{"formula": "TiAs", "sg": "Fm-3m", "case": "-3% biaxial strain in the (001) plane", "xc": "PET-OMat-S (machine-learned potential)", "minimum optical phonon frequency ω_min at the Γ point (imaginary modes negative) [cm⁻¹]": 232.0}
{"formula": "3R-InSe", "xc": "rVV10", "minimum optical phonon frequency ω_min at the Γ point (imaginary modes negative) [cm⁻¹]": 37.55}
{"formula": "Bi5Sb3", "sg": "R3m", "xc": "PBE", "minimum optical phonon frequency ω_min at the Γ point (imaginary modes negative) [cm⁻¹]": 27.31}
{"formula": "Si2GeO6", "sg": "C2", "case": "ε_biax = -1.6% in the (010) plane", "xc": "MACE-MPA-0 (machine-learned potential)", "minimum optical phonon frequency ω_min at the Γ point (imaginary modes negative) [cm⁻¹]": 120.2}
{"formula": "Li2PdO2", "sg": "Immm", "case": "ε_biax = +1% in the (100) plane", "xc": "PBE", "minimum optical phonon frequency ω_min at the Γ point (imaginary modes negative) [cm⁻¹]": 210.6, "mean clamped-ion dielectric constant": 5.329}
{"formula": "Mn3Ni3Sn2", "sg": "Pm", "xc": "MACE-MPA-0 (machine-learned potential)", "minimum optical phonon frequency ω_min at the Γ point (imaginary modes negative) [cm⁻¹]": 63.90}
{"formula": "Li2MnCoP2", "sg": "P-4m2", "xc": "MACE-MPA-0 (machine-learned potential)", "minimum optical phonon frequency ω_min at the Γ point (imaginary modes negative) [cm⁻¹]": 176.8}
{"formula": "AgCuIn2", "sg": "P3m1", "xc": "MACE-MPA-0 (machine-learned potential)", "minimum optical phonon frequency ω_min at the Γ point (imaginary modes negative) [cm⁻¹]": 38.89}
{"formula": "BSb", "sg": "P63mc", "xc": "PBEsol", "minimum optical phonon frequency ω_min at the Γ point (imaginary modes negative) [cm⁻¹]": 88.12}
{"formula": "beta-Si3N4", "case": "+3.6% uniaxial deformation along [1-100]", "lab value": "unstrained Si3N4 (P63/m): electronic permittivity 4; unstrained Si3N4 (β, P63/m): refractive index 2.04 (single crystal, at 589 nm, along c, immersion)", "xc": "PBE", "minimum optical phonon frequency ω_min at the Γ point (imaginary modes negative) [cm⁻¹]": 177.2, "mean clamped-ion dielectric constant": 4.316, "polarization-averaged long-wavelength refractive index": 2.078}
{"formula": "TiS2", "case": "sheet", "xc": "PBE", "minimum optical phonon frequency ω_min at the Γ point (imaginary modes negative) [cm⁻¹]": 38.41}
{"formula": "zinc-blende AlSb", "case": "-0.8% uniaxial deformation along [110]", "lab value": "unstrained AlSb (cubic, F-43m): electronic permittivity 10.2", "xc": "r²SCAN", "minimum optical phonon frequency ω_min at the Γ point (imaginary modes negative) [cm⁻¹]": 314.3, "mean clamped-ion dielectric constant": 10.19}